Simulation summary

- monoclinic CsHTe [P21/m]: r²SCAN (remark: doubtful) electron effective mass 0.69 m0
- tetragonal Hf2NbC2N [I4mm], at the lattice parameters of Hf2ZrC2N: HSE density of states N(E) averaged over approximately EF ± 0.2 eV 0.248 states/eV per atom
- YCu5Sb [P4/mmm]: SevenNet-0 (machine-learned potential) ΔHf 0.06 eV atom⁻¹
- trigonal SnPbGe2Te6 [P312], (0001) in-plane biaxial strain of -0.5%: r2SCAN+rVV10 calculated E_gap 0.00 eV
- rhombohedral Cs4SSe [R-3m]: PET-OMAD-S (machine-learned potential) cell volume per atom 44.9 Å^3/atom
- monoclinic Ag2In2Zr2Te5Se [Pm]: PET-MAD-S 1.6 (machine-learned potential) cell volume per atom 29.1 Å^3/atom
- triclinic K2Sn2TeSe5 [P1]: r²SCAN cell volume per atom 34.4 Å^3/atom
- orthorhombic TaTiSi4 [F222]: optB88-vdW density of states N(E) averaged over approximately EF ± 0.4 eV 0.305 states/eV per atom
- orthorhombic TiSiC2 [Pmc21]: HSE calculated E_gap 1.39 eV
- tetragonal HfZrGe2As2 [P4mm]: SevenNet-l3i5 (machine-learned potential) (remark: without LO-TO splitting) highest Γ-point phonon frequency 202 cm^-1
- orthorhombic SiS2, uniaxial strain ∥ [010]: -0.75%: HSE06+BSE binding energy E_bind of the lowest momentum-direct exciton 0.962 eV, n(589 nm) with excitonic effects 2.229
- spinel CdGa2O4 [Fd-3m]: BEEF-vdW calculated smallest valence-to-conduction band gap at the same k-point 1.694 eV [experimental value: band gap = 3.5 eV (powder, diffuse reflectance)]
- TlSe-type InGaSe2 [I4/mcm]: SCAN+rVV10 cell volume per atom 25.4 Å^3/atom
- cubic AuIn2 [Fm-3m], uniaxial strain ∥ [111]: -0.8%: PBEsol+SOC cell volume per atom 23.1 Å^3/atom [experimental value: unstrained AuIn2 (Fm-3m): volume = 22.91 Å³/atom (diffraction)]
- monoclinic In3SbS3 [Cm]: GGA-PBEsol (remark: without LO-TO splitting) highest Γ-point phonon frequency 334 cm^-1
- RaPbTeO6 [P312]: HISS calculated E_gap 3.95 eV
- LaAlSeS [Pm]: GGA-PBEsol static dielectric constant 29.1
- ZrSc2Fe3Pt6 [C2/m]: PET-OMat-S (machine-learned potential) K0 139 GPa
- tetragonal TlPO4 [I-4]: SevenNet-0 (machine-learned potential) (remark: doubtful: it relaxed to a cell whose proportions differ from the given one's by over 8%) cell volume per atom 19.0 Å^3/atom [experimental value: TlPO4 (Cmcm): volume = 12.73 Å³/atom (diffraction)]
- monoclinic Pb4S2SeTe [Cm]: GGA-PBEsol (remark: doubtful) hole effective mass (harmonic mean over directions) 0.117 m0
- Al4AsSb3 [Pmm2]: optB88-vdW minimum optical phonon frequency ω_min at the Γ point (imaginary modes negative) 60.80 cm^-1
- CaHfO3 [R3c]: SevenNet-0+D3(BJ) (machine-learned potential) cell volume per atom 13.0 Å^3/atom
- cubic TaFe2Al [Fm-3m], at the lattice parameters of VFe2Al: HSE net magnetic moment μ 0.00 μB per atom
- trigonal CaSnSeO6 [P312]: RPA@r2SCAN ΔHf -1.74 eV atom⁻¹